Q: What does PBE give for N-site C (C$_{\mathrm{N}}$) (next to 4 In and 2 Sc) in tetragonal InSc$_2$N$_3$ (I4/mmm) (substitution level 1/15)?
A: The a-axis lattice constant is 3.230 Å, the length of lattice vector c is 13.99 Å, the average of the 6 shortest interatomic distances from the doping site is 2.304 Å and the atomic volume change ΔΩ/Ω$_0$ is 0.757 %.

Q: What does LDA give for triclinic ZnCd$_2$MgTe$_2$S$_2$ (P1)?
A: The theoretical band gap E$_g$ is 1.1 eV.

Q: What does Buckingham (force field) give for orthorhombic TiO$_2$ (Pnma)?
A: The cell volume per atom is 17 Å3/atom.
Experimentally, TiO2 (P42/mnm) has a volume of 10.39 Å³/atom (300 K, diffraction).

Task: estimate the PET-OMAD-S+D3(BJ) (machine-learned potential) result for Se-site Sb (Sb$_{\mathrm{Se}}$) (site 4 of 4) in trigonal Sn$_3$S$_2$Se$_4$ (P3m1) (substitution level 1/16).
Answer: energy of substitution 0.9 eV